At the r²SCAN level, Ra<sub>2</sub>CeO<sub>4</sub> [I4/mmm] shows a shear modulus of elasticity of 38 GPa and a Young modulus of 101 GPa.
According to r2SCAN+rVV10, InClF2 [P-1] has a magnetic moment of 0.00 μB per atom.
At the r2SCAN+rVV10 level, BaZrBi [I4/mmm] shows a formation energy of -0.63 eV per atom.
At the r²SCAN level, Sr<sub>2</sub>GeO<sub>4</sub> [Pnma] shows a formation energy of -2.72 eV per atom.
According to r²SCAN, the (110) surface of HfRuSb [F-43m] has a surface energy of 1.54 J m-2.
At the r2SCAN+rVV10 level, Ba<sub>2</sub>C<sub>3</sub> [Pnnm] shows a magnetic moment of 0.00 μB per atom.
At the HSE level, CoSiTe [P21/c] shows a calculated minimum vertical gap between the valence and conduction bands of 1.29 eV.
According to r2SCAN+rVV10, a neutral Te vacancy in Sr11Sb4Te5 [Cc] (Te-rich) has a formation enthalpy of 4.46 eV.
At the r²SCAN level, Mg<sub>2</sub>Cu(001) surface [Fddd] shows a vacuum work function of 3.62 eV.
According to r2SCAN+U+rVV10, CuAl<sub>2</sub>Si<sub>4</sub>O<sub>12</sub> [P-1] has a bulk elastic modulus of 57 GPa.
According to DD-RSH-CAM with spin-orbit coupling, LaCuTeSe [P3m1] has a calculated energy gap of 1.72 eV.
At the r2SCAN+U+rVV10 level, CrSiF<sub>6</sub>(1-10) surface [P-1] shows a surface energy of 0.44 J m-2.
According to HSE06+D3, Bi2S3 [R-3m] has a formation energy of -0.35 eV per atom. In experiments on Bi2S3 (orthorhombic, Pnma), the formation enthalpy is -143.1 kJ/mol (298 K).
At the r²SCAN level, Nb<sub>4</sub>W<sub>2</sub>AgBi [Cmcm] shows a density of 11.23 g/cm^3, an E<sub>hull</sub> (compound itself excluded from the hull) of 115 meV/atom, a crystal binding energy relative to isolated atoms of 5.79 eV per atom and a density of states at the Fermi level of 0.76 per eV per atom.
At the r²SCAN level, ZrPt<sub>8</sub>Be<sub>4</sub>(100) surface [I4/mmm] shows a surface energy of 1.80 J m-2.
At the r²SCAN level, SrIrO4 [Pnma] shows a highest magnetic moment on any atom of 0.35 μB, a magnetic polarization J of 0.00 T and an energy gain of the FM state over the most stable alternative spin configuration of -22 meV per magnetic atom.
According to r2SCAN+rVV10, Ag<sub>5</sub>InGa<sub>24</sub>Se<sub>40</sub> [P1] has a formation energy of -0.64 eV per atom.
According to r²SCAN, Mg<sub>25</sub>Te<sub>2</sub>S<sub>23</sub>(001) surface [Immm] (remark: perhaps lowered by a distortion) has a surface energy of 0.52 J m-2.
At the a hybrid's calculation of manganese's light (HSE06 ΔSCF on r2SCAN+U's structure, scaled to measurement) level, Sr<sub>3</sub>Mg<sub>3</sub>Te<sub>2</sub>O<sub>12</sub> [Ia-3d] shows an emission energy E<sub>em</sub> of Mn²⁺ of 2.32 eV.
According to r2SCAN+rVV10, Hg<sub>2</sub>Zn<sub>2</sub>Se<sub>3</sub>S(010) surface [Pc] has a surface energy of 0.38 J m-2.
According to r²SCAN, CuP<sub>15</sub>(011) surface [P2<sub>1</sub>/c] has a valence band maximum below the vacuum level of 5.52 eV.
At the r²SCAN level, Mn3FeAl4 [P4/mmm] shows an average volume per atom of 13.6 Å³ per atom.
According to r²SCAN, Zr2BeGe3Se [P4/nmm] has a magnetic moment of 0.00 μB per atom.
At the the study of a defect (r2SCAN, against HSE06's band edges) level, O vacancy in AcTaO4 [Cmc21] shows an O vacancy formation energy under O-poor conditions with the Fermi level at mid-gap of -2.26 eV.